First-principles data

* Al3Rh8Mg4Si (space group Pm-3m): DFT-r2SCAN volume per atom 13.6 Å^3/atom
* CoIrSc2 (space group P4/mmm): PET-OMat-S (machine-learned potential) volume per atom 16.2 Å^3/atom
* ZrMoSnS6 (space group Cm): r2SCAN+D3(BJ) volume per atom 21.1 Å^3/atom
* AlFe2B2 (space group Cmmm), under biaxial strain of +0.8% in the (001) plane: DFT-PBEsol volume per atom 9.0 Å^3/atom [experiment: unstrained AlFe2B2 (Cmmm): volume 9.28 Å³/atom (diffraction)]
* CaSnTeO6 (space group P312), +2% uniaxial strain along [1-100]: SG4 volume per atom 13.6 Å^3/atom
* TiGa2O5 (space group Cmcm): DFT-PBEsol volume per atom 11.1 Å^3/atom
* GaRh2Mn (space group Fm-3m), parallel spin configuration: DFT (LDA) volume per atom 13.0 Å^3/atom
* Pd2NaCs3H4 (space group Amm2): vdW-DF3-opt1 volume per atom 23.5 Å^3/atom
* Fe2BiSbO8 (space group Immm): MACE-MPA-0 (machine-learned potential) volume per atom 12.1 Å^3/atom
* PbSiC3 (space group R3m): rev-vdW-DF2 volume per atom 12.6 Å^3/atom
* α-O (space group C2/m), started as C2/c: r2SCAN+D3(BJ) (remark: doubtful) volume per atom 17.4 Å^3/atom
* Al2Ga3P4As (space group R3m), under biaxial strain of +1% in the (0001) plane: PET-OMat-S+D3(BJ) (machine-learned potential) volume per atom 21.0 Å^3/atom
* PdPtGeSi (space group Pm): BLYP volume per atom 17.4 Å^3/atom
* C3H9ISn (space group P21/m): r2SCAN+D3(BJ) volume per atom 13.1 Å^3/atom
* GeSc4STe6 (space group P-3m1): DFT (LDA) volume per atom 25.9 Å^3/atom
* Sn2AlNi9 (space group I4/mmm), I4/mmm-type order, 56% pairs of dissimilar atoms: DFT-r2SCAN volume per atom 12.1 Å^3/atom
* InPd5Zr4 (space group P4/mmm): DFT-HSE06 volume per atom 18.5 Å^3/atom
* Co3FeGe (space group Cmcm), at 4 gigapascals: DFT-PBEsol volume per atom 10.9 Å^3/atom
* MgMnRu4Ga2 (space group P4/mmm), at 5 GPa: PET-OMat-S (machine-learned potential) volume per atom 13.6 Å^3/atom
* TlAgNa2F6 (space group R3), under biaxial strain of -3% in the (11-20) plane: DFT-PBEsol volume per atom 14.7 Å^3/atom
* rock-salt mercury selenide (space group Fm-3m), initially in the B1 phase: DFT-r2SCAN volume per atom 23.6 Å^3/atom [experiment: HgSe (F-43m): volume 27.98 Å³/atom (diffraction)]
* In2Au5Co (space group Pmm2): DFT-r2SCAN volume per atom 17.7 Å^3/atom
* Hf4WC5 (space group R3m): PET-OMAD-S (machine-learned potential) volume per atom 14.9 Å^3/atom
* YF3 (yttrium fluoride) (space group P63/mmc): DFT-PBEsol volume per atom 11.4 Å^3/atom [experiment: YF3 (Pnma): volume 11.96 Å³/atom (diffraction)]